Simulation summary

We ran PET-OMat-S (machine-learned potential) on NiCdMg4O6 [P2/m] and found that its bulk modulus B0 is 146 GPa.

When VNb2Ta3N6 [P3] (-1.2% (0001) biaxial strain) is calculated with r2SCAN+SOC, the average DOS within approximately ±0.4 eV of the Fermi level is 0.137 states/eV per atom.

We ran DFT (PBE) on ordered Ba0.5Sr0.5HfO3 [P4/mmm] (remark: doubtful: it includes the strain energy of another functional's geometry) and found that its formation enthalpy is -3.43 eV/atom.

When Bi6GaIn5 [P-4m2] (-1.5% (100) biaxial strain) is calculated with DFT (PBEsol), the theoretical Eg is 0.00 eV.

We ran DFT (r2SCAN) on Cu3Ni2 [C2/m] and found that its cell volume per atom is 11.0 Å³ per atom.

When unstrained MoS2 (R3m) is measured, the volume is 17.73 Å³/atom (diffraction). We ran PBE+D3(BJ) on 3R-moly disulfide [R3m] (+2% uniaxial strain parallel to [0001]) and found that its cell volume per atom is 17.5 Å³ per atom.

When Y2ScInN4 [I-4m2] is calculated with DFT (PBEsol), the effective mass of electrons is 0.29 m_0.

In the lab, V2O5 (Pmmn) shows a formation enthalpy of -1551 kJ/mol (powder, 298 K, standard enthalpy quoted from the CRC Handbook). We ran DFT (r2SCAN) on V2O5 [I4/mmm] and found that its formation enthalpy is -2.28 eV/atom.

We ran MACE-MPA-0 (machine-learned potential) on rutile cobaltous fluoride (remark: without LO-TO splitting) and found that its highest Γ-point phonon frequency is 409 cm⁻¹.

We ran DFT (r2SCAN) on Sr2HfSnO6 [I4/m] (remark: doubtful) and found that its hole effective mass (harmonic mean over directions) is 1.940 m_0.

We ran DFT (PBE) on Mo2CoAl [F-43m] (on the lattice of Cr2CoAl) (remark: doubtful) and found that its average DOS within approximately ±0.2 eV of the Fermi level is 0.428 states/eV per atom.

As measured, In3P2Sb (alloy, F-43m) has a highest zone-centre phonon of 295 cm⁻¹ (film, room-temperature Raman scattering). When In3P2Sb [P3m1] is calculated with MACE-MPA-0 (machine-learned potential) (remark: without LO-TO splitting), the highest Γ-point phonon frequency is 312 cm⁻¹.